{"formula": "hexagonal InAlS3", "sg": "No. 194", "case": "-1% axial strain in the [11-20] direction", "xc": "LDA", "E(ε) − E(0) [meV per atom]": 0.419, "axial stress under uniaxial loading (tensile positive) [GPa]": -0.679}
{"formula": "orthorhombic CoMoSi4", "sg": "No. 65", "xc": "r2SCAN", "remark": "doubtful", "atomic volume [Å³ per atom]": 13}
{"formula": "In3AlSb3As", "sg": "Pmmm", "xc": "PET-MAD-S 1.6 (machine-learned potential)", "E_form [eV per atom]": 0.0}
{"formula": "monoclinic Ti6TaVC4", "sg": "No. 8", "case": "at 3 gigapascals", "xc": "PBE", "atomic volume [Å³ per atom]": 13}
{"formula": "hawleyite (CdS)", "case": "+3% biaxial strain parallel to (001), zero out-of-plane strain", "xc": "PBE", "average nearest-neighbor distance [angstrom]": 2.618, "shortest bond length from S to its first coordination sphere [angstrom]": 2.618, "longest center-to-vertex distance in the S coordination polyhedron [angstrom]": 2.618}
{"formula": "trigonal SrCuMnF6", "sg": "No. 163", "xc": "r2SCAN", "max. atomic spin moment ms [Bohr magnetons]": 4.520}
{"formula": "tetragonal EuZnBr4", "sg": "No. 88", "xc": "PBE+U", "E_form [eV per atom]": -1.8}
{"formula": "hexagonal ordered K0.5Li0.5Te", "sg": "No. 194", "case": "at 3 gigapascals", "xc": "r2SCAN", "lowest ω_opt(Γ) (< 0 if imaginary) [1/cm]": -41.13}
{"formula": "Bi2FeAlO6", "sg": "P4/mmm", "case": "at 6 GPa", "xc": "PBE+U", "density of states within about 0.2 eV of the Fermi energy [states/eV per atom]": 0.044, "degree of spin polarisation around EF [%]": 40.34}
{"formula": "cubic perovskite BaSnO3", "case": "uniaxial [111] strain of +1%, laterally clamped", "xc": "GW (G0W0@PBE)", "theoretical band gap Eg [eV]": 2.0, "expt.": "unstrained BaSnO3 (perovskite, Pm-3m): band gap = 3.1 eV"}
{"formula": "tetragonal Li2TiMoO6", "sg": "No. 123", "case": "at 5 gigapascals", "xc": "vdW-DF", "theoretical band gap Eg [eV]": 0.0}
{"formula": "triclinic Cs2SiTe4", "sg": "No. 2", "xc": "PBEsol", "ρ [g/cc]": 4.526, "average nearest-neighbor distance [angstrom]": 2.867, "a-axis lattice constant [angstrom]": 8.033, "b-axis lattice constant [angstrom]": 9.053, "cell parameter along the c axis [angstrom]": 10.23, "mean radius of the first coordination shell around the tellurium site [angstrom]": 2.591}
{"formula": "orthorhombic FePt3Ni2", "sg": "No. 47", "case": "(001) biaxial strain, ε = +0.5%", "xc": "PBE", "longest center-to-vertex distance in the Ni coordination polyhedron [angstrom]": 2.731, "relative change in the (001) interplanar spacing [%]": -0.378}
{"formula": "trigonal RhCo", "sg": "No. 156", "xc": "PBE", "remark": "not the ground state", "c-axis Drude plasma frequency [eV]": 3.962, "ρ0λ averaged over transport directions [10⁻¹⁶ Ω m²]": 6.321, "ρλ figure of merit for basal-plane transport [10⁻¹⁶ Ω m²]": 5.285, "bulk resistivity × MFP, c direction [10⁻¹⁶ Ω m²]": 10.40}
{"formula": "zinc-blende ZnS", "sg": "F-43m", "case": "+3% biaxial strain in the (001) plane", "xc": "PBE", "atomic volume [Å³ per atom]": 21, "expt.": "unstrained ZnS (F-43m): volume = 19.78 Å³/atom (diffraction)"}
{"formula": "tetragonal InSb", "sg": "No. 123", "case": "optimized from a Cmmm geometry", "xc": "optB88-vdW", "atomic volume [Å³ per atom]": 29, "expt.": "InSb (F-43m): volume = 33.85 Å³/atom (diffraction)"}